Compound & Symmetry & Case & Theory & Remark & Average volume per atom [A^3/atom] & expt. \\
\hline
Cr$_3$Fe$_5$Hf$_2$Zr$_2$ & P6$_3$/mmc & - & PBE & - & 14.5 & - \\
AgCl$_6$Cs$_2$Ga & P$\bar{3}$m1 & uniaxial strain ∥ [0001]: +0.8% & PBE & - & 32.2 & - \\
AlAs$_2$Ga$_2$P & I$\bar{4}$m2 & uniaxial strain ∥ [100]: -0.75% & GFN1-xTB (tight binding) & - & 22.6 & - \\
gamma-Fe$_2$O$_4$Si & - & - & PET-OMat-S (machine-learned potential) & - & 10.3 & volume 9.98 Å³/atom (293 K, diffraction) \\
Sn2GePb & P3m1 & - & SCAN & - & 33.2 & - \\
ordered Ga$_{0.25}$Al$_{0.75}$As & P2/m & -1% equibiaxial strain in (100) & GFN1-xTB (tight binding) & doubtful: it relaxed to a cell whose proportions differ from the given one's by over 8% & 17.2 & - \\
GaO$_6$Sc$_3$ & R3 & +0.5% equibiaxial strain in (0001) & r²SCAN & - & 11.3 & - \\
AsBiLaMn & I4/mmm & - & PBE & - & 24.7 & - \\
MgTe$_2$ & R$\bar{3}$m & - & PBE & - & 33.6 & MgTe2 (Pa-3): volume 28.89 Å³/atom (diffraction) \\
CdN$_2$RbY & P222 & +1.2% equibiaxial strain in (100) & PBEsol & - & 24.6 & - \\
ZrPtGe & F-43m & - & r²SCAN & - & 19.5 & ZrPtGe (Pnma): volume 16.91 Å³/atom (295 K, diffraction) \\
orthorhombic O$_3$RuSr & - & - & PBEsol & - & 11.9 & volume 12.08 Å³/atom (diffraction) \\